HSE06+D3 gives C8H4N2Se2 (space group P21/c) (at 1.5 GPa) (remark: doubtful: two programs disagree under rVV10) a lattice parameter b of 15.79 Å.
rVV10 gives triclinic C19H15NO6S4 (space group No. 2) (at 0.5 GPa) a lattice parameter b of 8.984 Å, a unit-cell parameter c of 13.93 Å, a density of 1.701 g/cm^3, a ⟨dNN⟩ of 1.246 Å, a shortest center-to-vertex distance in the N coordination polyhedron of 1.405 Å and a longest N–neighbour distance in the first coordination sphere of 1.463 Å. When C19H15NO6S4 (P-1) is measured, a = 8.796, b = 9.291, c = 13.986 Å (single crystal, 300 K, single-crystal X-ray diffraction, on the paper's own axes).
rVV10 gives triclinic C17H13F3O5S (space group No. 2) (at 0.5 GPa) a lattice parameter b of 9.191 Å, a unit-cell parameter c of 10.99 Å, a density of 1.689 g/cm^3, a ⟨dNN⟩ of 1.221 Å, a shortest center-to-vertex distance in the O coordination polyhedron of 1.366 Å and a longest O–neighbour distance in the first coordination sphere of 1.610 Å.
r2SCAN gives orthorhombic silver(I) dicyanamide (space group No. 63) (+2% uniaxial strain along [001]) a lattice parameter b of 5.983 Å, a unit-cell parameter c of 16.42 Å, a density of 3.343 g/cm^3, a ⟨dNN⟩ of 1.331 Å, a shortest center-to-vertex distance in the Ag coordination polyhedron of 2.043 Å and a longest Ag–neighbour distance in the first coordination sphere of 2.043 Å.
r2SCAN predicts that InRuGa (space group Cmcm) (remark: doubtful) has a lattice parameter b of 9.123 Å and a mean distance d_avg of the 14 nearest atoms from the In site of 2.963 Å.
r²SCAN+D3(BJ) gives hydrogen bromide phase III (+1.2% biaxial strain in the (001) plane) a lattice parameter b of 5.307 Å, a density of 3.013 g/cm^3, a ⟨dNN⟩ of 1.450 Å, a shortest center-to-vertex distance in the Br coordination polyhedron of 1.450 Å, a longest Br–neighbour distance in the first coordination sphere of 1.450 Å and a lattice strain Δd/d0 of the (001) planes of -0.862 %. Experimentally, HBr (Cmc21) has a = 6.12, b = 5.44, c = 5.614 Å (diffraction, on the paper's own axes). Experimentally, unstrained HBr (cubic, Fm-3m) has a density of 2.78 g/cm³ (100 K).